| formula | space group | case | theory | remark | result | lab value |
|---|---|---|---|---|---|---|
| Zr$_{2}$Co$_{2}$Au | Immm | - | EAM (force field) | doubtful: it relaxed to a cell whose proportions differ from the given one's by over 8% | lowest optical phonon at the zone centre (negative if imaginary) 19.39 cm⁻¹ | - |
| Ag$_{9}$Cu | P4/m | - | N12 | - | density of states within about 0.2 eV of the Fermi level 0.273 states/eV per atom | - |
| Pt3Mg | I4/mmm | - | SCAN | doubtful: it includes the strain energy of another functional's geometry | formation energy -0.6 eV per atom | Pt3Mg (Pm-3m): formation enthalpy -178 kJ/mol, or -0.461 eV per atom (at 298 K, by solution calorimetry) |
| HfSn$_{3}$S$_{6}$Te$_{2}$ | P3m1 | - | r2SCAN+D3(BJ) | - | density of states within about 0.4 eV of the Fermi level 0.176 states/eV per atom | - |
| Mn$_{4}$Si$_{7}$ | P-4c2 | -1.6% uniaxial strain parallel to [001] | r²SCAN | - | lowest optical phonon at the zone centre (negative if imaginary) 12.15 cm⁻¹ | - |
| Ga$_{4}$Al$_{3}$P$_{6}$As | R3m | -1% equibiaxial strain in (10-10) | GGA-PBEsol | - | computed smallest direct gap 1.438 eV | - |
| CsNiF3 | Pm-3m | - | PBE0 | - | net magnetic moment 0.0 μB per atom | CsNiF3 (phase not stated): saturation moment per atom 0.12 μB (4.2 K, not the form ordering near 2.7 K) |
| PbMoF$_{6}$ | R-3m | - | r2SCAN+rVV10 | - | density of states within about 0.2 eV of the Fermi level 0.917 states/eV per atom; spin polarisation near the Fermi level 100 %; largest spin moment on one atom 1.746 μB | - |
| yttrium hexaboride | Pm-3m | +2% equibiaxial strain in (110) | r²SCAN | - | density of states within about 0.2 eV of the Fermi level 0.121 states/eV per atom; energy relative to the unstrained cell 7.401 meV/atom; mean in-plane stress, positive in tension 6.056 GPa | - |
| CsBiS2 | R3m | - | GGA-PBEsol | - | bulk modulus 40 GPa | - |
| Y$_{3}$PdNiCuSi$_{3}$ | P-6 | - | TM | - | volume 17 Å³ per atom | - |
| Cd$_{2}$Mg$_{4}$Se$_{3}$S$_{3}$ | P1 | - | GGA-PBEsol | - | mean electron effective mass 0.19 electron masses | - |
| NiPd$_{3}$ | Cmmm | - | GGA-PBEsol | - | volume 14 Å³ per atom | - |
| MgLa$_{2}$O$_{4}$ | Cmce | with the lattice vectors of MgIn$_{2}$O$_{4}$ | GGA-PBEsol | - | hole mass (harmonic mean over directions) 1.464 m_e | - |
| In$_{2}$SnGeO$_{7}$ | Cm | - | mBJ | - | hole mass (harmonic mean over directions) 2.381 m_e | - |
| zircon-type scandium orthovanadate | I4$_{1}$/amd | - | vdW-DF3-opt2 | - | volume 12 Å³ per atom | volume 11.79 Å³/atom (296 K, diffraction) |
| PbMn$_{2}$F$_{6}$ | P-31m | ferromagnetic (0001) sheets with alternating magnetization | r²SCAN | - | largest spin moment on one atom 4.607 μB; energy relative to the ferromagnetic start -0.73 meV per Mn atom | - |
| wolframite-type indium orthoniobate | - | -1% equibiaxial strain in (001) | HSE | - | computed band gap 4.9 eV | - |
| Tl$_{3}$WO$_{3}$F$_{3}$ | R3 | under an applied pressure of 4 GPa | SevenNet-0 (machine-learned potential) | - | volume 18 Å³ per atom | - |
| Sr3Ca3SeTeS4 | C2 | - | HSE | - | volume 27 Å³ per atom | - |
| Cu$_{2}$CdGeS$_{3}$Se | Cm | - | HSEsol | - | computed smallest direct gap 1.488 eV; hole mass (harmonic mean over directions) 0.353 m_e | - |
| SrIr3In2 | P6/mmm | - | r2SCAN+rVV10 | - | density of states within about 0.2 eV of the Fermi level 0.565 states/eV per atom | - |
| MoTaS2Te2 | P-6m2 | - | rev-vdW-DF2 | - | density of states within about 0.2 eV of the Fermi level 0.699 states/eV per atom | - |
| LuWN$_{3}$ | C2/m | - | HSE | - | formation energy -1.0 eV per atom | - |
| CdZn$_{2}$SeTe$_{2}$ | P3m1 | ε = +1.5% along [11-20], all other strain components zero | WC | - | computed band gap 0.2 eV | - |
| Nb4ReMo | Cmmm | at 4.5 GPa | GGA-PBEsol | - | density of states within about 0.2 eV of the Fermi level 0.547 states/eV per atom | - |
| NbTaInC | P-3m1 | - | GGA-PBEsol | - | bulk modulus 181 GPa | - |
| orthorhombic CsPbBr3 | Pnma | - | SOGGA11-X | - | onset of strong absorption (10 per μm) 6.092 eV; reflectance at 589 nm 9.104 %; refractive index at 589 nm 1.864; extinction coefficient at 589 nm 0.000; refractive index at 193 nm 2.907; extinction coefficient at 193 nm 0.542 | - |
| ZrTiIr$_{4}$Cu$_{2}$ | P4/mmm | under an applied pressure of 4 GPa | SOGGA | - | density of states within about 0.4 eV of the Fermi level 0.721 states/eV per atom | - |
| Sb$_{4}$MnSe$_{8}$ | R-3m | with the lattice vectors of Ti$_{4}$MnSe$_{8}$ | vdW-DF-cx | - | density of states within about 0.4 eV of the Fermi level 0.371 states/eV per atom; spin polarisation near the Fermi level 1.29 %; largest spin moment on one atom 2.904 μB | - |
| ZrV$_{2}$Te$_{4}$ | Cm | - | r²SCAN | - | formation energy -0.8 eV per atom | - |
| Ba2Ir2Al7Sn | P2/m | - | GGA-PBEsol | - | formation energy -0.5 eV per atom | - |